Computed values

| formula | space group | system | method | remark | result | observed |
|---|---|---|---|---|---|---|
| MgAg2SnSe4 | I-42m | arsenic dopant on a selenium site, dopant: As, 5% | HISS | doubtful: the step to a band edge, which was taken from another method's bands, may not hold here | calculated widest DOS gap near the Fermi level EF 1.322 eV; calculated electronic gap between occupied and empty levels 1.322 eV | - |
| zinc orthovanadate | Cmce | cobalt dopant on a vanadium site, 1 out of 4 | PBEsol+U | doubtful | calculated widest DOS gap near the Fermi level EF 0.671 eV | undoped Zn3V2O8 (Cmce): band gap 2.96 eV (powder, UV-vis absorption edge with integrating sphere) |
| NaYP2O7 | P21 | Ge substituting for P (site 1 of 2), 1 in 8 | B3LYP | - | calculated widest DOS gap near the Fermi level EF 4.976 eV; calculated electronic gap between occupied and empty levels 1.998 eV; total magnetization of the cell 1 Bohr magnetons; maximum atom-resolved spin moment 0.653 Bohr magnetons | - |
| Ba4BiI5 | Immm | neutral iodine-site vacancy (4-fold site), 30-site supercell | DFT-HSE06 | - | calculated widest DOS gap near the Fermi level EF 1.224 eV; calculated electronic gap between occupied and empty levels 0.358 eV; total magnetization of the cell 1 Bohr magnetons; maximum atom-resolved spin moment 0.037 Bohr magnetons | - |
| KIBr2 | R-3m | neutral bromine-site vacancy, 28-site supercell | RS-DDH | doubtful | calculated widest DOS gap near the Fermi level EF 3.159 eV | - |
| 2H-barium nickelate | - | - | GW (G0W0@r²SCAN) | - | calculated widest DOS gap near the Fermi level EF 2.959 eV; calculated electronic gap between occupied and empty levels 2.959 eV | - |
| GaAl3P2As2 | Cmm2 | - | DFT (LDA) | - | calculated widest DOS gap near the Fermi level EF 1.176 eV; calculated electronic gap between occupied and empty levels 1.176 eV | - |
| stannite-type Cu2CdGeTe4 | - | lead dopant on a cadmium site, 1 out of 5 | r²SCAN50 | - | calculated widest DOS gap near the Fermi level EF 3.167 eV; calculated electronic gap between occupied and empty levels 3.167 eV | - |
| Tl2HgSnSe4 | I-42m | tellurium dopant on a selenium site, dopant: Te, 6.25% | DFT-HSE06 | doubtful: the cells may differ in a second way, such as a distortion that only some of them made, so their differences needn't come from the stated change | calculated widest DOS gap near the Fermi level EF 1.474 eV; calculated electronic gap between occupied and empty levels 1.474 eV | undoped Tl2HgSnSe4 (I-42m): band gap 1.26 eV |
| rocksalt lead(II) selenide | Fm-3m | - | DFT-HSE06 | - | calculated widest DOS gap near the Fermi level EF 0.791 eV; calculated electronic gap between occupied and empty levels 0.791 eV | band gap 0.27 eV (halite) |
| MgHg3Se2Te2 | Cmm2 | - | DFT-HSE06 | - | calculated widest DOS gap near the Fermi level EF 0.638 eV; calculated electronic gap between occupied and empty levels 0.638 eV | - |
| Cu2MnSiSe4 | Pmn21 | Ga substituting for Si, 1 in 4 | DFT-r2SCAN | - | calculated widest DOS gap near the Fermi level EF 0.915 eV; calculated electronic gap between occupied and empty levels 0.000 eV | - |
| LaY2AlO6 | Pmn21 | Sc substituting for La, 1 in 4 | DFT-HSE06 | - | calculated widest DOS gap near the Fermi level EF 5.040 eV; calculated electronic gap between occupied and empty levels 5.040 eV | - |
| Cs3YF6 | P-1 | neutral krypton interstitial, 30-site supercell | DFT-HSE06 | - | calculated widest DOS gap near the Fermi level EF 8.120 eV; calculated electronic gap between occupied and empty levels 8.120 eV | - |
| Zn5SSe2Te2 | Cm | arsenic dopant on a selenium site (site 1 of 2), 1 out of 6 | mBJ | - | calculated widest DOS gap near the Fermi level EF 2.243 eV; calculated electronic gap between occupied and empty levels 0.000 eV | - |
| Hf4ZrS2Se8 | P3m1 | Sc substituting for Hf (site 4 of 4), 1 in 12 | HSE06+D3(BJ) | doubtful: the k-mesh, or the interpolation on it, may be too coarse | calculated widest DOS gap near the Fermi level EF 0.548 eV | - |
| Ca4SnTe5 | I4/mmm | strontium dopant on a calcium site (site 1 of 2), dopant: Sr, 12.5% | DFT-HSE06 | doubtful: differences from other cells or methods may come from unequal k-meshes, smearings or other settings | calculated widest DOS gap near the Fermi level EF 1.180 eV; calculated electronic gap between occupied and empty levels 1.180 eV | - |
| chalcopyrite cadmium germanium phosphide | I-42d | selenium dopant on a germanium site, 1 out of 8 | optPBE-vdW | - | calculated widest DOS gap near the Fermi level EF 0.364 eV; calculated electronic gap between occupied and empty levels 0.364 eV | CdGeP2 (chalcopyrite, I-42d): band gap 1.72 eV (300 K, direct, undoped) |
| Fr2AgInCl6 | Fm-3m | - | r²SCAN0 | - | calculated widest DOS gap near the Fermi level EF 3.702 eV; calculated electronic gap between occupied and empty levels 3.702 eV | - |
| strontium aluminum niobate | Fm-3m | arsenic dopant on an aluminum site, 1 out of 4 | r²SCANh | - | calculated widest DOS gap near the Fermi level EF 2.086 eV; calculated electronic gap between occupied and empty levels 2.086 eV | - |
| cinnabar (mercuric sulfide) | P3221 | - | DFT (LDA) | - | calculated widest DOS gap near the Fermi level EF 1.278 eV; calculated electronic gap between occupied and empty levels 1.278 eV | band gap 2.0 eV (hexagonal, 300 K) |
| tristrontium silicate | I4/mcm | barium dopant on a strontium site (8-fold site), 1 out of 12 | r²SCAN+D3(BJ)-ATM | - | calculated widest DOS gap near the Fermi level EF 4.354 eV; calculated electronic gap between occupied and empty levels 4.354 eV | - |
| Cs2Al2P2O9 | P-1 | neutral oxygen-site vacancy (site 4 of 5), 45-site supercell | HISS | - | calculated widest DOS gap near the Fermi level EF 5.976 eV; calculated electronic gap between occupied and empty levels 5.976 eV | - |
| silver tetracyanoborate | P-43m | gold dopant on a boron site, 1 out of 4 | RS-DDH | - | calculated widest DOS gap near the Fermi level EF 6.775 eV; calculated electronic gap between occupied and empty levels 6.775 eV | - |
| sulphotsumoite (Bi3Te2S) | - | titanium dopant on a bismuth site (next to 3 Bi), 1 out of 18 | HSE06+D3(BJ) | - | calculated widest DOS gap near the Fermi level EF 0.221 eV; calculated electronic gap between occupied and empty levels 0.000 eV; maximum atom-resolved spin moment 0.092 Bohr magnetons | - |
| Li2ZnSnS4 | Pc | Au substituting for Zn, 25% Au | DFT (LDA) | - | calculated widest DOS gap near the Fermi level EF 1.470 eV; calculated electronic gap between occupied and empty levels 0.112 eV | undoped Li2ZnSnS4 (Pc): band gap 2.87 eV (powder, diffuse reflectance) |
| Ga5Al3P3As5 | P3m1 | - | DFT-HSE06 | - | calculated widest DOS gap near the Fermi level EF 1.694 eV; calculated electronic gap between occupied and empty levels 1.694 eV | - |
| TiGeO4 | Pmc21 | neutral oxygen-site vacancy (next to 2 Ge and 1 Ti), 24-site supercell | DFT-HSE06 | - | calculated widest DOS gap near the Fermi level EF 3.152 eV; calculated electronic gap between occupied and empty levels 3.152 eV | - |
| AlBAs2 | P1 | silicon dopant on an arsenic site (site 6 of 6), 1 out of 24 | DFT-HSE06 | - | calculated widest DOS gap near the Fermi level EF 1.023 eV; calculated electronic gap between occupied and empty levels 0.000 eV | - |
| CdI2-type silicon disulfide | - | - | HSE06+D3 | - | calculated widest DOS gap near the Fermi level EF 2.261 eV; calculated electronic gap between occupied and empty levels 2.261 eV | - |
| SnSb4Se7 | P21/m | neutral Se vacancy (site 7 of 7), 48-atom cell | r²SCAN+rVV10 | - | calculated widest DOS gap near the Fermi level EF 0.423 eV; calculated electronic gap between occupied and empty levels 0.423 eV | - |
| NaAg2PS4 | I-42m | neutral silver-site vacancy, 32-site supercell | r²SCAN-L | - | calculated widest DOS gap near the Fermi level EF 2.016 eV; calculated electronic gap between occupied and empty levels 0.000 eV | - |